Calculations on ordered In0.5Ga0.5S0.5Se0.5 (Cm, No. 8) with r²SCAN+D3(BJ) yield an electron band mass of 0.17 m_0.

With DFT-PBE, we obtain for a (100) film of Mn2As (about 7 Å thick, with Cu for the outermost Mn) a net magnetic moment μ of 1.3 μB/atom.

Calculations on ordered NaSbTe1.5Se0.5 (Pm, No. 6) with DFT-PBEsol yield an electron band mass of 0.14 m_0.

Calculations on Sr2CoMnO5 (P4/mmm) with WC yield a volume per atom of 12 A^3/atom.

With DFT-PBE, we obtain for the (100) surface plane of TiTaO4 (I-4m2, No. 119) (3.9-Å-thick slab) a workfunction of 3.9 eV.

Calculations on a neutral N vacancy defect (next to 1 Mo and 3 W) in ordered W0.5Mo0.5N (P3m1, No. 156) (36-atom simulation cell, with respect to the elemental phases) with MACE-MPA-0 (machine-learned potential) yield a formation enthalpy of 1.8 eV.

With PBE0@PBE, we obtain for the (001) surface plane of scheelite-type NaO4I (14.7-Å-thick slab) a calculated lowest direct band-gap energy E_dir of 5.015 eV.

Calculations on ordered Cd0.5Zn0.375Hg0.125Se (Cm, No. 8) with PET-MAD-S 1.6 (machine-learned potential) yield a volume per atom of 26 A^3/atom.

With DFT-r2SCAN, we obtain for the (001) surface of Hf2Ag (I4/mmm) (17.7 Å film) a workfunction of 3.9 eV.

Calculations on the (0001) surface plane of A-lanthanum oxide (6.0-Å-thick slab) with HSE06@PBE yield a calculated electronic band gap of 5.4 eV. In the lab, bulk La2O3 (P-3m1) shows a band gap of 5.5 eV (optical edge).

With RPBE, we obtain for Cd substituting for Al (site 5 of 5) in RuCu4Al10 (R-3m, No. 166) (Cd doping level: 10%) a N(E) within ~0.4 eV of EF of 0.344 states/eV per atom.

Calculations on ordered Hf0.5Zr0.5Se1.5Te0.5 (Pm, No. 6) with optB88-vdW yield a N(E) within ~0.4 eV of EF of 0.144 states/eV per atom.